Calculated properties

PBE+U gives cubic CoSe2 (Pa-3) a lattice parameter a of 5.989 Å. Experiment gives it a = 5.857 Å (pyrite).

AM05 predicts that Fe2As (P4/nmm) has a compression modulus of 175 GPa. Experimentally, it has a bulk modulus of 168.6 GPa (high-pressure synchrotron X-ray diffraction).

r2SCAN, Reuss's bound at 300 K gives hcp Mg (P6_3/mmc) a compression modulus of 37 GPa. In the lab, it shows a bulk modulus of 35.3 GPa (300 K).

r2SCAN-L predicts that Mg2GeSe4 (Pnma) has a formation energy of -0.93 eV atom⁻¹.

vdW-DF-cx gives Bi4Si3O12 (I-43d) an elastic stiffness c33 of 146 GPa, an elastic stiffness c44 of 50.5 GPa and an elastic stiffness c66 of 50.5 GPa.

DFT-PBEsol predicts that Ru2VGe (Fm-3m) has a calculated Eg of 0.00 eV.

revPBE gives hausmannite (Mn3O4) a local spin moment on Mn of 3.82 μ_B. In experiments on it, the ordered moment is 4.34 μB (hausmannite, for Mn, 4.7 K, tetrahedral A site).

DFT-PBEsol gives tetragonal BaC2 (I4/mmm) a V/N of 22.3 Å3/atom.

DFT-PBEsol predicts that Pb3Sc5 (P6_3/mcm) has a magnetization M of 0.00 μB per atom.

MS2 predicts that Heusler MnCo2Si has a V/N of 10.9 Å3/atom. Experiment gives it a volume of 11.09 Å³/atom (diffraction).

HSEsol gives TiFe2O4 (Imma) a calculated Eg of 1.11 eV. In the lab, TiFe2O4 (Fd-3m) shows a band gap of 2.12 eV.

optB88-vdW predicts that CdCl2-type NiI2 has a formation energy of -0.14 eV atom⁻¹. In experiments on it, the formation enthalpy is -22.4 kcal/mol (298 K).

DFT-r2SCAN gives SnSr2S3F2 (Pnma) a V/N of 21.1 Å3/atom. As measured, it has a volume of 20.79 Å³/atom (diffraction).

G0W0@r2SCAN gives SnGa4Ba4Se12 (P-42_1c) (using the r2SCAN-rVV10 relaxed structure) a calculated Eg of 2.92 eV. As measured, it has a band gap of 2.16 eV (tetragonal).

r2SCAN+U predicts that Ba2YCu3O7 (Pmmm) has a lattice parameter a of 3.834 Å, a lattice constant b of 3.877 Å and a lattice constant c of 11.663 Å. In experiments on Ba2YCu3O7 (Pmmm), a = 3.816, b = 3.882, c = 11.655 Å (diffraction, on the paper's own axes).

HSE06+D3 predicts that XA-type CoFe2Si has a formation energy of -0.29 eV atom⁻¹.